Calculations on rhombohedral BiFeO3 [R3c] (-1.5% uniaxial strain along [0001], other dimensions held) with PBEsol yield a largest on-site spin moment of 3.498 μ_B, an energy relative to the unstrained structure of 1.240 meV/atom and a uniaxial normal stress (compression negative) of -2.218 GPa. Measurements on unstrained BiFeO3 (rhombohedrally distorted perovskite, R3c) find an ordered moment of 4.11 μB (single crystal, for Fe).
Calculations on monoclinic barium carbonate [P2_1/m] (at a pressure of 12 GPa) with HSE06 yield a theoretical minimum vertical band gap of 6.795 eV.
Calculations on TlGeSbCl6 [P312] with PBEsol yield a frequency of the lowest Γ-point optical mode (negative values denote imaginary frequencies) of -75.92 cm⁻¹, a mean electronic dielectric constant ε_∞ of 4.261 and a directionally averaged long-wavelength refractive index of 2.064.
With Stillinger-Weber (force field), we obtain for ordered Hg0.25Zn0.25Cd0.5Te [Pmm2] a volume of 32.4 Å3/atom.
Calculations on PdCu4 [I4/m] (uniaxially strained by +2.25% along [001]) with HSE12s yield a theoretical energy gap of 0.00 eV.
With HSE06, we obtain for Ga2Al3As3Sb2 [Imm2] (-1.5% biaxial strain in the (001) plane) a frequency of the lowest Γ-point optical mode (negative values denote imaginary frequencies) of 53.92 cm⁻¹.
Calculations on Cu3VS3Te [R3m] with HSE06 yield an enthalpy of formation of -0.64 eV/atom.
With r2SCAN, we obtain for YCs2BiSeS3 [Pm] an enthalpy of formation of -1.52 eV/atom.
Calculations on YCu4Ga [Cmmm] with HSE06 yield a theoretical energy gap of 0.00 eV.
Calculations on Rh3Cd2Sb [P-3m1] (lattice fixed to that of Rh3Zn2Sb) with PBEsol yield a theoretical energy gap of 0.00 eV.
Calculations on Ge3Si2C [I-4m2] with GFN1-xTB (tight binding) yield an elastic constant C33 of 140.4 GPa, an elastic constant C44 of 44.78 GPa, a VRH Poisson's ratio of 0.315, a Vickers hardness (empirical model) of 6.074 GPa, a polycrystalline P-wave velocity of 6.085 km s⁻¹ and a speed of sound (shear waves, polycrystal) of 3.163 km s⁻¹.
Calculations on CuPb2P3 [Imm2] with r2SCAN yield a volume of 24.5 Å3/atom.
With DSH, we obtain for YTeF [P6_3mc] a theoretical minimum vertical band gap of 2.713 eV.
With PBE0, we obtain for ordered Mg0.5Zn0.5Te [Pmc2_1] a theoretical minimum vertical band gap of 3.239 eV.
With PBEsol, we obtain for InGa2B2Bi5 [R3m] (lattice fixed to that of InGa2B2Sb5) an electronic DOS in a window of about ±0.2 eV centered on the Fermi energy of 0.194 states/eV per atom.
Calculations on dipotassium ditelluride [Pbam] with r2SCAN yield a volume of 36.1 Å3/atom. In the lab, KTe (P63/mmc) shows a volume of 42.70 Å³/atom (diffraction).